Calculations on KBaTiNbO6 (R3m) with r2SCAN yield a D_calc of 5.28 g/cm³ and a cohesive energy per atom of 6.19 eV atom⁻¹.

With r2SCAN, we obtain for AuAgK₂O₄ (Immm, no. 71) a static k value of 6.

Calculations on Fe₂K₃F₇ (I4/mmm, no. 139) with r²SCAN+U yield a D_calc of 3.30 g/cm³ and an E_compound − E_competing phases of 0 meV/atom.

With r²SCAN+rVV10, we obtain for Ra2HgBi2 (Cmc21) a D_calc of 8.46 g/cm³, a cohesive energy per atom of 2.64 eV atom⁻¹ and a density of states at the Fermi level of 0.01 per eV per atom.

With HSE06, we obtain for VAgCl₆ (Fddd, no. 70) a calculated band-gap energy of 1.6 eV.

With HSE06, we obtain for defect chalcopyrite Al₂CdSe₄ (I-4, no. 82) a formation enthalpy of -1.0 eV atom⁻¹.

Calculations on TiF2 (Fm-3m) with HSE06 yield a largest atomic magnetic moment of 1.48 Bohr magnetons, a magnetic polarization J of 0.00 T and an energetic preference for ferromagnetism over the lowest-lying alternative ordering of -6 meV per magnetic atom.

Calculations on RbFe(S2O3)2 (C2/m) with r²SCAN+U yield a calculated band-gap energy of 1.7 eV.

Calculations on BaCaMo2O8 (P-3m1) with the Bethe-Salpeter equation (on r²SCAN's bands) yield an Eb^BSE (lowest singlet exciton) of 2.643 eV, an energy of the first bright exciton relative to the lowest singlet exciton of 258 meV, a first bright exciton's total oscillator strength of 0.45 per nm³, an oscillator strength of the first bright exciton along its strongest polarization direction of 0.7 per nm³ and an exciton singlet–triplet splitting of 504.5 meV.

Calculations on Zn2FeCr3O8 (R-3m) with r²SCAN+U yield a D_calc of 5.35 g/cm³ and an E_compound − E_competing phases of 1 meV/atom.

With HSE06, we obtain for CsNaTl2Be2F8 (P-3m1) a calculated smallest valence-to-conduction band separation at the same k-point of 6.57 eV, a D_calc of 5.34 g/cm³ and an E_compound − E_competing phases of -5 meV/atom.

With r2SCAN, we obtain for AlLiS₂ (Pna2₁, no. 33) a calculated smallest valence-to-conduction band separation at the same k-point of 4.89 eV.

With r²SCAN+U, we obtain for FeNaBO₃ (P6₃/m, no. 176) a net spin moment of 0.0 μB per atom.

Calculations on SnFe₂Ti₂ (P4/mbm, no. 127) with r2SCAN yield a largest atomic magnetic moment of 2.26 Bohr magnetons, a magnetic polarization J of 0.49 T, a Fermi-level spin polarization magnitude of 3 % and an energetic preference for ferromagnetism over the lowest-lying alternative ordering of 12 meV per magnetic atom.

Calculations on Na₄P₂Se₆ (Cmce, no. 64) with r2SCAN yield a net spin moment of 0.0 μB per atom.

With r²SCAN+D4, we obtain for SBr₂ (P3₁, no. 144) a net spin moment of 0.0 μB per atom.

Calculations on YI₂O₆Cl (P-6m2, no. 187) with r²SCANh yield a mean atomic volume of 32 A^3/atom.

With r2SCAN, we obtain for La₂Ba₃Ge₃ (P6₃/mcm, no. 193) a D_calc of 5.34 g/cm³, an E_compound − E_competing phases of 148 meV/atom, a cohesive energy per atom of 3.84 eV atom⁻¹ and a density of states at the Fermi level of 0.16 per eV per atom.

Calculations on Mo₂Nb₂O₁₁ (Imm2, no. 44) with r2SCAN yield a formation enthalpy of -2.4 eV atom⁻¹.

With r2SCAN, we obtain for Sn₂AuSr (Cmcm, no. 63) a net spin moment of 0.0 μB per atom.

With PBE, we obtain for RhTe₆Br₃ (R-3c, no. 167) (ISPIN = 1) a formation enthalpy of -0.3 eV atom⁻¹.

With r2SCAN, we obtain for Fe₂CaS₄ (C2/c, no. 15) a formation enthalpy of -1.0 eV atom⁻¹.

With PBE, we obtain for Th3P4-type La₃Se₄ a D_calc of 6.46 g/cm³, an E_compound − E_competing phases of 11 meV/atom, a cohesive energy per atom of 5.33 eV atom⁻¹ and a density of states at the Fermi level of 1.02 per eV per atom.

Calculations on GaCd₃Sb₃ (Pna2₁, no. 33) with r²SCAN+rVV10 yield a mean atomic volume of 29 A^3/atom.

Calculations on RhO₂H (Pmn2₁, no. 31) with optB86b-vdW yield a calculated smallest valence-to-conduction band separation at the same k-point of 1.31 eV.

Calculations on CdBa₂Sb₂ (Cmc2₁, no. 36) with r²SCAN+rVV10 yield a D_calc of 5.55 g/cm³, an E_compound − E_competing phases of -19 meV/atom and a cohesive energy per atom of 3.35 eV atom⁻¹.

With PBE, we obtain for half-Heusler SnInLi (F-43m, no. 216) a formation enthalpy of -0.2 eV atom⁻¹.

Calculations on TaMg₂LuO₆ (Cm, no. 8) with HSE06 yield a mean atomic volume of 12 A^3/atom.

Calculations on SnNiYb (Pnma, no. 62) with the Hubbard-I limit (on PBEsol, with multiplets scaled to measurement) yield a f-ion valence in the Hubbard-I approximation of 3 and a VB → f electron transfer energy in the Hubbard-I limit of 0.3 eV.

Calculations on CmAu (Pnma, no. 62) with r2SCAN yield a mean atomic volume of 25 A^3/atom.

Calculations on spinel Cr₂MnO₄ with r²SCAN+U yield a D_calc of 4.91 g/cm³ and an E_compound − E_competing phases of -46 meV/atom. In the lab, it shows a density of 4.97 g/cm³ (cubic, 293 K).

With r2SCAN, we obtain for NaIrGe3 (I4mm) a D_calc of 7.38 g/cm³, an E_compound − E_competing phases of 84 meV/atom, a cohesive energy per atom of 4.13 eV atom⁻¹ and a density of states at the Fermi level of 0.45 per eV per atom.